Calculations on stannite Cu<sub>2</sub>HgSnSe<sub>4</sub> (uniaxial [110] strain of +1%) with r²SCAN (remark: without LO-TO splitting) yield a highest zone-center phonon frequency of 228 cm-1.

With PET-MAD-S 1.6 (machine-learned potential), we obtain for CuGa<sub>2</sub>AsTe<sub>2</sub> (I-4m2) (remark: without LO-TO splitting) a highest zone-center phonon frequency of 246 cm-1.

Calculations on VPdNi<sub>2</sub>Ge<sub>2</sub> (P4mm) with HSE06 (remark: without LO-TO splitting) yield a highest zone-center phonon frequency of 298 cm-1.

With r²SCAN, we obtain for PbTi<sub>2</sub>SnO<sub>6</sub> (Amm2) (remark: without LO-TO splitting) a highest zone-center phonon frequency of 830 cm-1.

Calculations on Mg3Hf4Zr2 (P-1) (at 2 GPa) with r²SCAN (remark: without LO-TO splitting) yield a highest zone-center phonon frequency of 259 cm-1.

Calculations on anti-ThCr2Si2-type La<sub>2</sub>BiO<sub>2</sub> with PBEsol (remark: without LO-TO splitting) yield a highest zone-center phonon frequency of 435 cm-1.

With PET-MAD-S 1.6 (machine-learned potential), we obtain for YPdAu<sub>4</sub> (F-43m) (remark: without LO-TO splitting) a highest zone-center phonon frequency of 236 cm-1.

Calculations on GaIn<sub>4</sub>As<sub>3</sub>Bi<sub>2</sub> (R3m) with PET-MAD-S 1.6 (machine-learned potential) (remark: without LO-TO splitting) yield a highest zone-center phonon frequency of 241 cm-1.

With rVV10, we obtain for YZnNS (R-3m) (remark: without LO-TO splitting) a highest zone-center phonon frequency of 414 cm-1.

Calculations on Mg2HgZnS4 (P3m1) with PBEsol (remark: without LO-TO splitting) yield a highest zone-center phonon frequency of 377 cm-1.

Calculations on Li5Ni (P-62m) (on the lattice of Li5Pd) with MACE-MPA-0 (machine-learned potential) (remark: without LO-TO splitting) yield a highest zone-center phonon frequency of 376 cm-1.

With LDA, we obtain for AgCuSb (F-43m) (remark: without LO-TO splitting) a highest zone-center phonon frequency of 188 cm-1.

Calculations on BaOsO3 (Pm-3m) (at 4 GPa) with r²SCAN (remark: without LO-TO splitting) yield a highest zone-center phonon frequency of 588 cm-1.

With r²SCAN, we obtain for SrIr<sub>2</sub>In<sub>2</sub> (I4/mmm) (remark: without LO-TO splitting) a highest zone-center phonon frequency of 207 cm-1.

Calculations on ZnSiN<sub>2</sub> (zinc silicon nitride) (R-3m) (uniaxial [0001] strain of +1.6%) with PBEsol (remark: without LO-TO splitting) yield a highest zone-center phonon frequency of 712 cm-1.

Calculations on Pt2Pd2Hg (Immm) with PET-OMat-S (machine-learned potential) (remark: without LO-TO splitting) yield a highest zone-center phonon frequency of 173 cm-1.

With r²SCAN, we obtain for SiGeO<sub>4</sub> (Cc) ((001)-plane biaxial strain: +1.6%, cell clamped out of plane) (remark: without LO-TO splitting) a highest zone-center phonon frequency of 1120 cm-1.

Calculations on Mg3Zn2Te5 (I-4m2) (+2.25% uniaxial strain along [001], other dimensions held) with PBEsol (remark: without LO-TO splitting) yield a highest zone-center phonon frequency of 290 cm-1.

With r²SCAN, we obtain for Cd<sub>2</sub>STe (P3m1) (remark: without LO-TO splitting) a highest zone-center phonon frequency of 255 cm-1.

With r²SCAN, we obtain for GaAl4SbAs4 (Imm2) (at 6 GPa) (remark: without LO-TO splitting) a highest zone-center phonon frequency of 400 cm-1.

Calculations on SrAg<sub>2</sub>S<sub>2</sub> (I4<sub>1</sub>/amd) (uniaxial [110] strain of +2%) with HSE06 (remark: without LO-TO splitting) yield a highest zone-center phonon frequency of 340 cm-1.

With PBEsol+U, we obtain for wurtzite zinc(II) oxide (-3% (10-10) biaxial strain) (remark: without LO-TO splitting) a highest zone-center phonon frequency of 568 cm-1. As measured, ZnO (P63mc) has a highest zone-centre phonon of 552 cm⁻¹ (the silent B1 mode, at 10 K, by inelastic neutron scattering, on a single crystal).

With MACE-MPA-0 (machine-learned potential), we obtain for Ag<sub>2</sub>TiSe<sub>3</sub> (Imm2) (remark: without LO-TO splitting) a highest zone-center phonon frequency of 294 cm-1.

With PBEsol, we obtain for Cu3Si2 (R-3m) (+2.25% shear strain between [0001] and [1-100]) (remark: without LO-TO splitting) a highest zone-center phonon frequency of 343 cm-1.